{"compound": "PdI4Cl2", "space_group": "I41md", "method": "DFT (PBE)", "ρ_calc [g/cm3]": 1.35, "cohesive energy [eV per atom]": 1.90}
{"compound": "CaMn₃V₄O₁₂", "space_group": "C2/m, monoclinic", "method": "r2SCAN+U", "net magnetization [μB/atom]": 0.9}
{"compound": "cubic CdMn₇O₁₂", "method": "DFT (r2SCAN)", "ρ_calc [g/cm3]": 5.75, "energy above the convex hull of competing phases [meV/atom]": 21, "cohesive energy [eV per atom]": 4.87, "electronic density of states at the Fermi level N(E_F) [per eV per atom]": 0.13}
{"compound": "UCuSn", "space_group": "P6₃/mmc, hexagonal", "method": "DFT (PBE)", "E_f [eV per atom]": 0.0}
{"compound": "BeTe", "space_group": "Pm3̄n, cubic", "method": "hybrid DFT (HSE06)", "computed smallest valence-to-conduction band separation at the same k-point [eV]": 2.55, "measured": "BeTe (F-43m): smallest direct gap 4.1 eV (298 K)"}
{"compound": "AgAsTeO₆", "space_group": "Imma, orthorhombic", "method": "DFT (r2SCAN)", "ρ_calc [g/cm3]": 5.68, "energy above the convex hull of competing phases [meV/atom]": 73, "cohesive energy [eV per atom]": 3.70}
{"compound": "RbFe2P2", "space_group": "I4/mmm", "system": "no spin", "method": "r2SCAN+rVV10", "ρ_calc [g/cm3]": 4.61, "cohesive energy [eV per atom]": 3.94, "electronic density of states at the Fermi level N(E_F) [per eV per atom]": 0.74}
{"compound": "CuNiS₄", "space_group": "P2₁/c, monoclinic", "method": "DFT (PBE)", "E_f [eV per atom]": -0.2}
{"compound": "KCoIO6", "space_group": "Ama2", "method": "r2SCAN+U", "E_f [eV per atom]": -0.9}
{"compound": "CoAsS", "space_group": "Pca2₁, orthorhombic", "method": "DFT (r2SCAN)", "atomic volume [Å³ per atom]": 14, "measured": "volume 14.49 Å³/atom (diffraction)"}
{"compound": "CsLu₅Se₈", "space_group": "C2/m, monoclinic", "method": "r2SCAN+rVV10", "volumetric elastic modulus [GPa]": 42, "modulus of rigidity (G) [GPa]": 25, "elastic modulus (E) [GPa]": 62}
{"compound": "Cs₄SrS₃", "space_group": "Cmc2₁, orthorhombic", "method": "HSE06 under pressure (with r2SCAN's cells and pressures)", "volume deformation potential a_V of the smallest direct HSE06 gap [eV]": -1.85}
{"compound": "MnRhAs", "space_group": "P4/nmm", "method": "DFT (r2SCAN)", "largest local moment [μB]": 2.93, "μ_0M [T]": 0.00, "magnitude of the spin polarisation of the Fermi-level density of states [%]": 0.0, "min(E_non-FM) − E_FM [meV per magnetic atom]": -36, "measured": "MnRhAs (P-62m): ordered moment 3.55 μB (for Mn, roughly, at 6 K, by neutron diffraction)"}
{"compound": "ReO₃", "space_group": "Pnma, orthorhombic", "method": "DFT (PBE)", "ρ_calc [g/cm3]": 7.86, "energy above the convex hull of competing phases [meV/atom]": 430, "cohesive energy [eV per atom]": 5.54, "electronic density of states at the Fermi level N(E_F) [per eV per atom]": 0.48, "measured": "ReO3 (Pm-3m): density 7.4 g/cm³"}
{"compound": "KCu₂F₅", "space_group": "Cmmm, orthorhombic", "method": "DFT (r2SCAN)", "ρ_calc [g/cm3]": 4.25, "energy above the convex hull of competing phases [meV/atom]": 28, "cohesive energy [eV per atom]": 3.78}
{"compound": "NiCoO(AsO₄)", "space_group": "C2/c, monoclinic", "method": "r2SCAN+U", "atomic volume [Å³ per atom]": 11}
{"compound": "GdPt2Si2", "space_group": "P4/nmm", "method": "DFT (PBE)", "modulus of rigidity (G) [GPa]": 37.8, "elastic modulus (E) [GPa]": 105}
{"compound": "FeCrReO₆", "space_group": "P4̄2₁m, tetragonal", "method": "r2SCAN+rVV10", "spin polarisation of the current along its most favourable direction [%]": 0.0, "largest altermagnetic splitting between spin-up and spin-down bands [eV]": 0.00, "average AM spin splitting [eV]": 0.000, "energy by which the lowest altermagnetic ordering is favored over its best non-AM competitor [meV per magnetic atom]": -21.1}
{"compound": "LiOsAs", "space_group": "P4/nmm", "method": "DFT (r2SCAN)", "ρ_calc [g/cm3]": 9.12, "energy above the convex hull of competing phases [meV/atom]": 140, "cohesive energy [eV per atom]": 4.51, "electronic density of states at the Fermi level N(E_F) [per eV per atom]": 0.31}
{"compound": "Mg2Al2SbN5", "space_group": "P1", "method": "r2SCAN+rVV10", "ρ_calc [g/cm3]": 4.05, "energy above the convex hull of competing phases [meV/atom]": 31, "cohesive energy [eV per atom]": 4.79}
{"compound": "BiPO₄", "space_group": "I4₁/amd, tetragonal", "method": "DFT (r2SCAN)", "computed energy band gap [eV]": 5.1, "measured": "BiPO4 (phase not stated): optical gap 4.2 eV (Tauc-type extrapolation, hydrothermal powder, UV-Vis diffuse reflectance)"}
{"compound": "LaP₅", "space_group": "P2₁/m, monoclinic", "method": "hybrid DFT (HSE06)", "computed energy band gap [eV]": 0.4}
{"compound": "LaPrN2", "space_group": "P3m1", "method": "DFT (r2SCAN)", "remark": "4f moments left out", "net magnetization [μB/atom]": 0.0}
{"compound": "Cs₂HgO₂", "space_group": "I4/mmm, tetragonal", "method": "hybrid DFT (HSE06)", "atomic volume [Å³ per atom]": 29, "measured": "volume 27.46 Å³/atom (diffraction)"}
{"compound": "YbCuP", "space_group": "P6₃/mmc, hexagonal", "method": "DFT (r2SCAN)", "bulk modulus K [GPa]": 91}
{"compound": "Ag₂Be₃S₄", "space_group": "P4̄m2, tetragonal", "method": "DFT (PBE)", "net magnetization [μB/atom]": 0.0}
{"compound": "Li₂ZrP₂", "space_group": "P3̄m1, trigonal", "method": "DFT (r2SCAN)", "ρ_calc [g/cm3]": 3.25, "energy above the convex hull of competing phases [meV/atom]": -23, "cohesive energy [eV per atom]": 4.21}
{"compound": "Sr₂LaRuO₆", "space_group": "P2₁, monoclinic", "method": "DFT (r2SCAN)", "computed smallest valence-to-conduction band separation at the same k-point [eV]": 1.61}
{"compound": "Sr₃Y₂Si₃O₁₂", "space_group": "Ia3̄d, cubic", "method": "DFT (r2SCAN)", "net magnetization [μB/atom]": 0.0}
{"compound": "Cs2CeI6", "space_group": "Fm-3m", "method": "r2SCAN+rVV10", "atomic volume [Å³ per atom]": 46}
{"compound": "(PCl3)(P4O9)", "space_group": "Cm", "method": "DFT (r2SCAN)", "computed smallest valence-to-conduction band separation at the same k-point [eV]": 4.99}
{"compound": "EuYbAg₂Sb₂", "space_group": "P3m1, trigonal", "method": "DFT (r2SCAN)", "modulus of rigidity (G) [GPa]": 29, "elastic modulus (E) [GPa]": 74}